[PBE+U] CoCu5SbO6 in Cc, no. 9: cell volume per atom = 11.6 Å^3/atom
[GFN1-xTB (tight binding)] PbSi7C8 in P3m1, no. 156, at 16 GPa: cell volume per atom = 11.1 Å^3/atom
[PBEsol] Hf2SiGeO8 in I-4, no. 82: cell volume per atom = 9.9 Å^3/atom
[PBEsol] Cd3ZnTe4 in Cmmm: cell volume per atom = 26.2 Å^3/atom
[PBE] FeB-type TiSi in Pnma, -3% uniaxial strain along [100]: cell volume per atom = 14.8 Å^3/atom
[EAM (force field)] AlCuPt in P3m1, no. 156 (remark: doubtful: it relaxed to a cell whose proportions differ from the given one's by over 8%): cell volume per atom = 14.0 Å^3/atom
[PBE] HgZnSeTe in Pmm2, no. 25: cell volume per atom = 30.0 Å^3/atom
[LDA] SnCuO2 in I4mm, no. 107: cell volume per atom = 14.7 Å^3/atom
[rSCAN] AlScN2 in P-6m2, no. 187: cell volume per atom = 11.6 Å^3/atom
[CHGNet 0.3.0 (machine-learned potential)] YBaCuMnO5 in P4mm: cell volume per atom = 13.3 Å^3/atom
[SevenNet-0 (machine-learned potential)] MoW3O12 in P4, no. 75, -1% uniaxial strain along [001]: cell volume per atom = 14.3 Å^3/atom
[PBEsol] V3CrO8 in Cmmm, +1% biaxial strain in the (001) plane: cell volume per atom = 9.7 Å^3/atom
[PBEsol] ZrAl2SrO6 in P4/mmm, no. 123, at 6 GPa: cell volume per atom = 9.7 Å^3/atom
[PET-OMAD-S (machine-learned potential)] zinc blende indium phosphide in F-43m, no. 216: cell volume per atom = 25.4 Å^3/atom; vs experiment: volume = 25.27 Å³/atom (diffraction)
[r2SCAN] cubic perovskite MoPbO3 in Pm-3m, no. 221: cell volume per atom = 12.7 Å^3/atom
[MEAM (force field)] CoNi2 in P-3m1: cell volume per atom = 11.0 Å^3/atom